First-principles data

Q: What does DFT-HSE06 give for TiZrVTe6 in Cm?
A: The net magnetic moment μ is 0.20 Bohr magnetons per atom.

Task: estimate the r2SCAN+rVV10 result for Si3Cr2C2N3 in R3m (at 16 GPa).
Answer: net magnetic moment μ 0.50 Bohr magnetons per atom

Task: estimate the EV93 result for Co$_{4}$Fe$_{3}$Ge$_{2}$ in P-3m1.
Answer: net magnetic moment μ 1.45 Bohr magnetons per atom

Q: What does DFT-PBEsol give for MnMoO$_{6}$Sr$_{2}$ in I4/m (remark: doubtful)?
A: The net magnetic moment μ is 0.18 Bohr magnetons per atom.

Task: estimate the rMS-RPBEl result for Ag$_{3}$Ti$_{2}$ in I4/mmm (external pressure of 15 GPa).
Answer: net magnetic moment μ 0.39 Bohr magnetons per atom

Q: What does vdW-DF-C09 give for Al$_{2}$Co$_{7}$ in P-3m1 (FM state)?
A: The net magnetic moment μ is 1.05 Bohr magnetons per atom.

Q: What does optB88-vdW give for FeRh$_{5}$ in P4/mmm (external pressure of 15 GPa) (remark: not the ground state)?
A: The net magnetic moment μ is 0.35 Bohr magnetons per atom.

Q: What does DFT-PBEsol give for Al$_{2}$CoNi$_{5}$ in I4/mmm (in the Ni$_{5}$PtAl$_{2}$ lattice)?
A: The net magnetic moment μ is 0.33 Bohr magnetons per atom.

Task: estimate the DFT-PBEsol result for IrCo5Ag2 in Amm2 (-1% uniaxial strain along [001]).
Answer: net magnetic moment μ 1.21 Bohr magnetons per atom

Task: estimate the DFT (LDA) result for AsNi$_{5}$V in P4/mmm.
Answer: net magnetic moment μ 0.07 Bohr magnetons per atom

Q: What does DFT-r2SCAN give for Ca2CuWO6 in C2/m?
A: The net magnetic moment μ is 0.10 Bohr magnetons per atom.

Q: What does DFT-PBEsol give for Cl$_{6}$InMgMn in P312?
A: The net magnetic moment μ is 0.47 Bohr magnetons per atom.

Task: estimate the WC result for FePd5 in P4/mmm.
Answer: net magnetic moment μ 0.71 Bohr magnetons per atom

Task: estimate the DFT-HSE06 result for Mn$_{4}$SSe$_{3}$ in Amm2 (remark: not the ground state).
Answer: net magnetic moment μ 2.50 Bohr magnetons per atom

Q: What does DFT (LDA) give for AlB2-type chromium diboride?
A: The net magnetic moment μ is 0.23 Bohr magnetons per atom.

Q: What does r2SCAN+rVV10 give for CrNi$_{5}$ in Cmmm?
A: The net magnetic moment μ is 0.77 Bohr magnetons per atom.

Q: What does optB86b-vdW give for iron mononitride in I4/mmm?
A: The net magnetic moment μ is 0.00 Bohr magnetons per atom.

Q: What does PBEsol+SOC give for plutonium monosilicide in Fm-3m (remark: not the ground state)?
A: The net magnetic moment μ is 2.12 Bohr magnetons per atom.
In experiments on PuSi (Pnma), the saturation moment per atom is 0.165 μB (saturation magnetisation).

Q: What does DFT-PBEsol give for Co$_{5}$Ni$_{2}$ in C2/m?
A: The net magnetic moment μ is 1.34 Bohr magnetons per atom.

Task: estimate the DFT-PBEsol result for Cl$_{6}$Cu$_{2}$Rh in R-3.
Answer: net magnetic moment μ 0.11 Bohr magnetons per atom

Task: estimate the DFT (LDA) result for Al$_{4}$CoNi$_{2}$Ta in P4/mmm.
Answer: net magnetic moment μ 0.07 Bohr magnetons per atom

Q: What does DFT-r2SCAN give for Mn2Rh3Sb in P-3m1?
A: The net magnetic moment μ is 1.67 Bohr magnetons per atom.

Q: What does DFT-PBEsol give for AgF$_{6}$HoRb$_{2}$ in I4/m?
A: The net magnetic moment μ is 0.40 Bohr magnetons per atom.

Q: What does DFT-PBEsol give for Co$_{4}$HfSc$_{3}$ in Pmmm ((001) plane strained biaxially by +1.5%, remaining dimensions unchanged)?
A: The net magnetic moment μ is 0.17 Bohr magnetons per atom.